Calculated properties

Co2IBr5 in P41212
functional: r2SCAN+rVV10
density ρ: 4.20 g/cc
formation energy with respect to competing phases: 96 meV/atom
E_coh per atom: 2.73 eV/atom

KAg2VS4 in I-4, no spin
functional: r2SCAN+rVV10
calculated band gap Eg: 0.97 eV

trigonal NiTeSe in P3m1
functional: derived from a Pourbaix diagram (r2SCAN, with tabulated energies of ions and oxides)
largest thermodynamic driving force for aqueous decomposition at pH 0 over the −0.2 to 0.2 V potential window, normalized per Ni atom: 0.51 eV

monoclinic Cu2Zn2Al4Te9 in C2
functional: r2SCAN+rVV10
density ρ: 5.18 g/cc
formation energy with respect to competing phases: 9 meV/atom
E_coh per atom: 3.36 eV/atom

cubic PaCu in Pm-3m
functional: r²SCAN
calculated band gap Eg: 0.00 eV

Sr3Co2O4Cl2 in I4/mmm
functional: r2SCAN+U
calculated band gap Eg: 2.00 eV

orthorhombic IrPSe in Pca2_1
functional: HSE06
calculated band gap Eg: 2.12 eV

Cs3Cr2Cl7F2 in Cm
functional: r2SCAN+U
maximum local magnetic moment: 2.32 μ_B
volume magnetization μ0M: 0.00 T
FM stabilisation energy against the most favourable competing order: -2 meV per magnetic atom

tetragonal CaY2S4 in I-42d
functional: r²SCAN
E_f: -2.38 eV/atom

cubic Fe3Ge in Fm-3m
functional: r²SCAN
atomic volume: 11.9 Å³ per atom
experiment: Fe3Ge (P63/mmc): volume 12.21 Å³/atom (diffraction)

Bi2Mn2S5 in R-3m
functional: r²SCAN
density ρ: 5.08 g/cc
E_coh per atom: 3.55 eV/atom

FeF2 in P2/m
functional: r2SCAN+U
atomic volume: 12.3 Å³ per atom
experiment: FeF2 (P42/mnm): volume 12.17 Å³/atom (diffraction)

α-YSF
functional: PBE
B0: 105 GPa

hexagonal CaYAu2Si2 in P-6m2
functional: r²SCAN
shear modulus: 30 GPa
Young's modulus (Y): 78 GPa

cubic VICl in P2_13
functional: r2SCAN+U+rVV10
net magnetization: 1.00 μ_B/atom

monoclinic Sr2ThHfO6 in P2_1/c
functional: r²SCAN
density ρ: 7.41 g/cc
formation energy with respect to competing phases: 64 meV/atom
E_coh per atom: 6.91 eV/atom

tetragonal RbCrH4 in P4/mmm
functional: r²SCAN
calculated direct band gap: 1.99 eV

orthorhombic Ca2Co3Ge5 in Ibam
functional: r²SCAN
atomic volume: 16.3 Å³ per atom

monoclinic GeB4O8 in C2/c
functional: r2SCAN+rVV10
density ρ: 2.97 g/cc
formation energy with respect to competing phases: 55 meV/atom
E_coh per atom: 6.37 eV/atom

tetragonal BaZn2Ga2 in I4/mmm
functional: r²SCAN
E_f: -0.39 eV/atom

hexagonal Ni2SbTe in P-6m2
functional: r²SCAN
density ρ: 8.60 g/cc
formation energy with respect to competing phases: 36 meV/atom
E_coh per atom: 3.73 eV/atom
total DOS at the Fermi energy: 0.59 per eV per atom

V2FeB6 in R-3m
functional: PBE
atomic volume: 7.8 Å³ per atom

SmAgAs2 in Pnma
functional: the free ion's multiplets
effective paramagnetic moment μ_eff of the isolated f-electron ion at 300 K: 1.6 μ_B

tetragonal Cs3As in I4/mcm
functional: r2SCAN+rVV10
E_f: -0.35 eV/atom

tetragonal MgRhGe in P4/nmm
functional: r²SCAN
atomic volume: 17.0 Å³ per atom

monoclinic Cs2Ti2As2O in C2/m
functional: r²SCAN
E_f: -1.35 eV/atom

tetragonal RbMnF4 in P4/mbm
functional: PBE
E_f: -2.63 eV/atom

triclinic KNaS2O7 in P1
functional: r²SCAN
density ρ: 2.40 g/cc
formation energy with respect to competing phases: 32 meV/atom
E_coh per atom: 4.25 eV/atom

rhombohedral CaMoO3 in R-3c
functional: r²SCAN
E_f: -2.59 eV/atom
experiment: CaMoO3 (Pnma): formation enthalpy -1238 kJ/mol

Cs3AlH4I2 in P4/nbm
functional: HSE06
calculated direct band gap: 5.21 eV

hexagonal HfBe2 in P6/mmm
functional: r²SCAN
E_f: -0.20 eV/atom

defect chalcopyrite HgGa2Te4
functional: a fit to the RPA's screening (on r2SCAN's bands)
screening wavenumber: 1.16 Å⁻¹